First-principles data

r²SCAN run on NaZr2N3 (C2/m) finished: ρ_calc = 5.53 g/cc, cohesive energy = 6.02 eV/atom
r²SCAN run on Li2MgGeO4 (Pmn21) finished: ρ_calc = 3.37 g/cc, decomposition energy (negative if stable) = -7 meV/atom, cohesive energy = 4.85 eV/atom
r2SCAN+D4 run on WHg2O4 (C2/c, No. 15) finished: ρ_calc = 9.54 g/cc, decomposition energy (negative if stable) = -24 meV/atom
r²SCAN run on CuBi2Sr2O6 (Bi2201) (I4/mmm, No. 139) finished: optical transmission window width above the lowest-energy plasmon = 0.71 eV, hyperbolic bandwidth = 0.79 eV, C*ab = 9, CIE 1976 lightness (L*) = 51, CIELAB red–green component = -5, CIE b* = -7
r²SCAN run on Yb2ReOs3 (P63/mmc) finished: formation enthalpy = -0.21 eV/atom
r²SCAN run on Mg2SrAs2 (P-3m1, No. 164) finished: ion-clamped dielectric constant = 7.44
r²SCAN run on Li3Ge (Fm-3m, No. 225) finished: formation enthalpy = -0.35 eV/atom
r²SCAN run on BeBaSi3O8 (P3, No. 143) finished: theoretical direct band gap = 4.33 eV
HSE06 run on NaSbB6O12 (P-3, No. 147) finished: theoretical direct band gap = 6.77 eV
r²SCAN run on CdZr3 (P4/mmm, No. 123) finished: magnetization M = 0.00 μB per atom
r²SCAN run on LaCN2Cl (P21/m, No. 11) finished: theoretical energy band gap = 3.68 eV
r2SCAN+rVV10 run on BiBa2 (I4/mmm, No. 139) finished: magnetization M = 0.00 μB per atom
Boltzmann equation in PET-MAD, on a structure that the potential relaxed and DFT didn't run on PbNaCs3O4 (P212121, No. 19), temperature: 300 finished: mean relative phonon linewidth at 300 K (BTE, machine-learning potential) = 8.3 %
DD-r2SCANH with spin-orbit coupling run on NbSeBr (R3m, No. 160) finished: theoretical energy band gap = 1.22 eV
r²SCAN run on Cs2Mo3O12Se (P63, No. 173) finished: εs = 14.1
r2SCAN+rVV10 with independent particles and HSE06's gap run on GaTeI (Pmn21, No. 31) finished: electronic contribution to the relative permittivity at the independent-particle level = 6.65, polarization anisotropy of the absorption onset = 0.36 eV, theoretical maximum solar cell efficiency for a film 500 nm thick = 9.5 %, absorption coefficient at 589 nm = 0.00 per μm
r2SCAN+D4 run on AcOI (P4/nmm) finished: εs = 11.1
r2SCAN+rVV10 run on Ag3Cs2BH4 (P3, No. 143) finished: magnetization M = 0.00 μB per atom
r2SCAN+rVV10 run on ZnRb2GeSe4 (P21, No. 4) finished: volume per atom = 29.6 A^3/atom
r²SCAN run on PdLiSb (F-43m, No. 216) finished: theoretical energy band gap = 0.00 eV
r2SCAN, from the optical spectrum run on Cu2MgLa2 (Cmmm, No. 65), wavelength: 633, thickness: 10 finished: intraband plasma frequency = 3.45 eV
r²SCAN run on Bi2(CO3)2(SO4) (P-421m) finished: εs = 12.3
GW (G₀W₀@r2SCAN) run on GeTe (I4mm, No. 107), start: r²SCAN finished: theoretical energy band gap = 0.53 eV [experiment: GeTe (distorted rock salt, R3m): band gap 0.6 eV]
HSE06 run on Ag3KS2 (P-3m1, No. 164) finished: volume per atom = 29.8 A^3/atom
HSE06 run on TaNa3Se4 (I-43m, No. 217) finished: theoretical direct band gap = 2.44 eV
r2SCAN+rVV10 run on PtLi8N2 (P6/mmm, No. 191) finished: ρ_calc = 3.65 g/cc, decomposition energy (negative if stable) = 125 meV/atom, cohesive energy = 2.96 eV/atom, N(EF) = 0.01 per eV per atom
r²SCAN run on TaSrN2 (R-3m, No. 166) finished: magnetization M = 0.00 μB per atom
r2SCAN+D4, averaged at 300 K run on AgI (P-3m1) finished: direction-averaged hole mass = 2.14 m₀
r2SCAN, from the optical spectrum run on Nb3Na2O6 (P-62m, No. 189) finished: intraband plasma frequency = 2.17 eV
r2SCAN+rVV10 run on SiAs (P63/mmc, No. 194) finished: effective mass of electrons = 0.36 m₀
r2SCAN+rVV10 run on BiPtBa (P63/mmc, No. 194) finished: optical transmission window width above the lowest-energy plasmon = 0.00 eV, hyperbolic bandwidth = 0.41 eV, C*ab = 21, CIE 1976 lightness (L*) = 72, CIELAB red–green component = -8, CIE b* = 20
the Bethe-Salpeter equation (on r2SCAN's bands, from G0W0's gap) run on TaScMg2O6 (R3, No. 146), gap: G0W0 finished: theoretical lowest dipole-allowed excitonic transition energy (using the G_0W_0 gap) = 5.89 eV